Li₂NiGe [F4̄3m, cubic]
functional: r2SCAN+rVV10
magnetic moment: 0.00 μ_B/atom

Mg₃(SO₄)₂(SeO₄) [I4₁/amd, tetragonal]
functional: r2SCAN meta-GGA
mean atomic volume: 10.6 Å3/atom

LiAl₅Te₈ [P4̄2m, tetragonal], (001) face
functional: r2SCAN meta-GGA
γ_surf: 0.21 J m-2

B2 AuZn [Pm-3m], (110) surface
functional: r2SCAN meta-GGA
work function φ: 4.85 eV

MnP-type PdSi
functional: r2SCAN meta-GGA
calculated band gap: 0.00 eV
lab value: band gap = 0 eV (B31, a metal, no gap)

MgAl₂Se₄ [I4̄, tetragonal]
functional: r2SCAN+rVV10
theoretical density: 3.72 g/cm3
energy above the convex hull of competing phases: -20 meV atom⁻¹
E_coh: 4.02 eV per atom

Cs2GeCl4 [P21212], (120) surface
functional: r2SCAN+rVV10
remark: perhaps lowered by a distortion
γ_surf: 0.20 J m-2

Ga₂SbP [I4̄2d, tetragonal]
functional: DD-r2SCANH with spin-orbit coupling
offset of the lowest direct gap above the band gap computed with DD-r²SCANH: 0.03 eV

Ba₃Bi₂Zn₂Sc₂O₅ [I4/mmm, tetragonal]
functional: r2SCAN meta-GGA
theoretical density: 6.82 g/cm3
E_coh: 4.95 eV per atom

Mg₃Co₂Sc₂O₈ [C2/m, monoclinic]
functional: HSE06 hybrid DFT
mean atomic volume: 10.4 Å3/atom

Au₃TaSe₄ [P4̄3m, cubic]
functional: r2SCAN+rVV10
theoretical density: 8.30 g/cm3
energy above the convex hull of competing phases: 112 meV atom⁻¹
E_coh: 4.11 eV per atom

LaAl2Ge2 [P-3m1], (01-11) surface
functional: r2SCAN meta-GGA
work function φ: 3.33 eV

Al₂WO₆ [P3̄1m, trigonal], (101̄1) face
functional: r2SCAN meta-GGA
γ_surf: 1.55 J m-2

Zn2AlSbSe2 [Imm2]
functional: r2SCAN meta-GGA
mean atomic volume: 24.9 Å3/atom

CsCd₂F₅·2H₂O [Immm, orthorhombic], (114) face
functional: r2SCAN+rVV10
remark: perhaps lowered by a distortion
γ_surf: 0.49 J m-2

LaV₃O₉ [P2₁/m, monoclinic]
functional: G0W0 from r2SCAN (with r2SCAN's spin-orbit coupling added)
calculated minimum direct band gap (G0W0+SOC): 4.71 eV
smallest vertical gap minus band gap by single-shot GW including spin-orbit effects: 0.03 eV

Sr2C3 [C2/m], (11-1) surface
functional: r2SCAN+rVV10
γ_surf: 0.82 J m-2

AcCuO₃ [Pm3̄m, cubic]
functional: r2SCAN+U
elastic shear modulus: 96 GPa
Young's modulus: 242 GPa

Zn3In2F8 [C2/m]
functional: HSE06 hybrid DFT
calculated band gap: 3.45 eV

LiRuO₂ [C2/m, monoclinic], (201̄) face
functional: r2SCAN meta-GGA
remark: may be polar
γ_surf: 1.36 J m-2

Rb3Pd9Ge4Si2 [Cm]
functional: r2SCAN meta-GGA
theoretical density: 7.56 g/cm3
energy above the convex hull of competing phases: 33 meV atom⁻¹
E_coh: 4.03 eV per atom
Fermi-level density of states: 0.17 per eV per atom

LiGdSn [P6₃mc, hexagonal]
functional: r2SCAN meta-GGA
theoretical density: 6.57 g/cm3
energy above the convex hull of competing phases: -51 meV atom⁻¹
E_coh: 3.66 eV per atom
Fermi-level density of states: 0.13 per eV per atom

Nb₄BS₄ [I4/mcm, tetragonal], (310) face
functional: r2SCAN meta-GGA
γ_surf: 0.01 J m-2

η2-CuAl [C2/m]
functional: r2SCAN meta-GGA
elastic shear modulus: 79 GPa
Young's modulus: 196 GPa
lab value: Young's modulus = 155 GPa

tetragonal TlInSe2 [I4/mcm], (100) surface
functional: r2SCAN+rVV10
γ_surf: 0.34 J m-2

orthorhombic BiSbSe3 [Pnma]
functional: vdW-DF-cx
mean atomic volume: 27.0 Å3/atom

Ba₄As₂Se [Pbam, orthorhombic]
functional: HSE06 hybrid DFT
calculated band gap: 0.69 eV

CaZrP₂ [I4₁/amd, tetragonal]
functional: r2SCAN meta-GGA
theoretical density: 3.82 g/cm3
energy above the convex hull of competing phases: 75 meV atom⁻¹
E_coh: 5.05 eV per atom
Fermi-level density of states: 0.09 per eV per atom

IrSi₅P₃ [P1, triclinic]
functional: r2SCAN meta-GGA
theoretical density: 4.58 g/cm3
energy above the convex hull of competing phases: 30 meV atom⁻¹
E_coh: 4.90 eV per atom

Pt₅Al₃ [Cmmm, orthorhombic], neutral vacancy on the Pt sublattice, under platinum-rich conditions
functional: r2SCAN meta-GGA
formation enthalpy: 0.97 eV

YCdScTe₄ [Imma, orthorhombic]
functional: r2SCAN+rVV10
mean atomic volume: 33.4 Å3/atom

CsRu₂O₆ [Fd3̄m, cubic]
functional: r2SCAN meta-GGA
enthalpy of formation: -1.22 eV per atom